- wurtzite aluminium arsenide (P6$_3$mc), biaxial ε$_∥$ = +3%, (0001) plane: PBE (remark: without LO-TO splitting) highest Γ-point phonon frequency 338 cm-1; vs experiment: unstrained AlAs (zinc blende, F-43m): highest zone-centre phonon = 363 cm⁻¹ (Raman)
- calcium magnesium titanium phosphide (CaMgTi$_2$P$_4$) (P4/mmm): r2SCAN single-crystal elastic constant C33 221.2 GPa, single-crystal elastic constant C44 47.44 GPa, ν (Hill average) 0.251, speed of sound (longitudinal, polycrystalline) 7.215 km s⁻¹, shear sound speed (polycrystalline) 4.158 km s⁻¹, elastic-constant Debye temperature T$_D$ 524.9 K
- ordered Cs$_{0.5}$K$_{0.5}$F (P4/mmm): PBEsol electron band mass 0.48 mₑ
- ZrGeSi$_4$N$_8$ (Pm): PBEsol electron band mass 0.72 mₑ
- barium cobalt platinum arsenide (BaCoPtAs$_2$) (I$\bar{4}$m2): MACE-MPA-0 (machine-learned potential) (remark: not the ground state) formation enthalpy -0.62 eV/atom
- rock-salt silver monochloride (Fm$\bar{3}$m), uniaxial [001] strain of +1.5%: GW (G0W0 from PBE) theoretical electronic band gap 2.12 eV; vs experiment: unstrained AgCl (Fm-3m): band gap = 3.2 eV (indirect)
- LaYAl2O6 (R32): AM05 theoretical electronic band gap 4.51 eV
- barium tin nitride (BaSnN$_3$) (Pm$\bar{3}$m), under 6 GPa: PW91 density of states within about 0.2 eV of the Fermi energy 1.110 states/eV per atom
- zinc telluride (P6$_4$22): Stillinger-Weber (force field) (remark: doubtful: it relaxed to a cell whose proportions differ from the given one's by over 8%) average volume per atom 26.8 Å³/atom; vs experiment: ZnTe (F-43m): volume = 28.22 Å³/atom (diffraction)
- AlCl3, sheet, +2% biaxial strain in its plane: r2SCAN nearest-neighbor distance averaged over all atoms 2.338 Å, distance between the outermost atomic planes 2.636 Å, minimum first-shell distance around Cl 2.338 Å, longest Cl bond length in the first coordination shell 2.338 Å
- GaBP$_2$ (P3m1), biaxial ε$_∥$ = +2%, (0001) plane: PBEsol a-axis length 3.558 Å, lattice parameter c 5.881 Å, ρ$_{calc}$ 3.669 g/cc, nearest-neighbor distance averaged over all atoms 2.091 Å, minimum first-shell distance around P 1.977 Å, longest P bond length in the first coordination shell 2.340 Å
- ordered Mg$_{0.25}$Zn$_{0.75}$O (Cm): GW (G0W0 from PBE) theoretical electronic band gap 2.72 eV; vs experiment: Mg0.25Zn0.75O (alloy, P63mc): band gap = 3.83 eV (film, optical absorption)
- ordered Ba$_{0.5}$Sr$_{0.5}$TiO$_3$ (Pm), ε$_{biax}$ = +1.6% in the (100) plane, all other strains zero: rigid-ion Morse (force field) (remark: doubtful) E$_{strain}$ 6.893 meV per atom, ⟨σ$_∥$⟩ (tension positive) 5.299 GPa
- L10 NiFe, under 3 GPa: PBEsol volume strain ε$_V$ -1.364 %
- NbRh intermetallic (Pmma): r2SCAN theoretical electronic band gap 0.00 eV; vs experiment: band gap = 0 eV (B19, a metal, no gap)
- iron nickel titanium oxide (FeNiTi$_2$O$_6$) (R3), biaxial ε$_∥$ = -2%, (0001) plane: SevenNet-0 (machine-learned potential) average volume per atom 10.4 Å³/atom
- KMnP (P4/nmm), -1.5% biaxial strain in the (001) plane: PBE (remark: not the ground state) strain along the (001) plane normal 1.073 %
- Cu$_2$IrAg intermetallic (C2/m): SevenNet-l3i5 (machine-learned potential) average volume per atom 14.2 Å³/atom
- indium telluride (InTe$_2$) (P$\bar{3}$m1), biaxial ε$_∥$ = +1%, (001) plane: PW91 density of states within about 0.2 eV of the Fermi energy 0.601 states/eV per atom, E$_{strain}$ 1.075 meV per atom, ⟨σ$_∥$⟩ (tension positive) 0.485 GPa
- ordered In$_{0.2}$Al$_{0.8}$P$_{0.5}$Sb$_{0.5}$ (Cm), uniaxial [010] strain of +3%: mBJ theoretical electronic band gap 1.18 eV
- Ga$_6$AlAs$_6$Sb (Cm), under 2 GPa: PBEsol a-axis length 13.36 Å, unit-cell edge length b 4.033 Å, lattice parameter c 12.09 Å, ρ$_{calc}$ 5.209 g/cc, nearest-neighbor distance averaged over all atoms 2.451 Å, minimum first-shell distance around Al 2.430 Å
- Be12Mn (I4/mmm): PBE formation enthalpy -0.06 eV/atom
- PtNiGeSi (Pm), at 5 GPa: LDA average volume per atom 13.4 Å³/atom
- VW intermetallic (I4$_1$/amd), biaxial ε$_∥$ = -4.5%, (001) plane: PBEsol density of states within about 0.2 eV of the Fermi energy 0.768 states/eV per atom, E$_{strain}$ 80.74 meV per atom, ⟨σ$_∥$⟩ (tension positive) -21.89 GPa
- ordered Ge$_{1.5}$Si$_{0.5}$C (P3m1), under 2 GPa: GFN1-xTB (tight binding) density of states within about 0.2 eV of the Fermi energy 0.406 states/eV per atom
- CaRh2O4 (Fd-3m), +4.5% shear strain between [001] and [110]: PBEsol theoretical minimum direct band gap 1.211 eV
- defect chalcopyrite mercury indium selenide: PBEsol theoretical electronic band gap 0.54 eV; vs experiment: band gap = 1.45 eV
- NaTe$_2$O$_6$ (Fd$\bar{3}$m): MACE-MPA-0 (machine-learned potential) formation enthalpy -1.25 eV/atom
- KCo$_2$Al$_9$ intermetallic (P6/mmm): LDA density of states within about 0.4 eV of the Fermi energy 0.279 states/eV per atom
- Ti$_3$Mo$_3$Al$_4$ intermetallic (Amm2), +3.38% [001]/[100] shear strain: PBEsol nearest-neighbor distance averaged over all atoms 2.530 Å, minimum first-shell distance around Ti 2.531 Å, longest Ti bond length in the first coordination shell 3.345 Å
- FePtNi$_6$ intermetallic (P4/mmm), uniaxial [100] strain of +2%: MACE-MPA-0 (machine-learned potential) E$_{strain}$ 2.345 meV per atom, uniaxial stress σ (positive in tension) 3.308 GPa
- NbSiC$_2$ (P3m1): PBE density of states within about 0.2 eV of the Fermi energy 0.598 states/eV per atom, average Fermi velocity 2.961 10⁵ m/s, polarization-averaged intraband plasma energy 3.962 eV, ω$_p$ (basal plane) 3.742 eV, intraband plasma energy for polarisation parallel to the c axis 4.369 eV, ⟨ρλ⟩ (orientational average) 10.60 10⁻¹⁶ Ω m²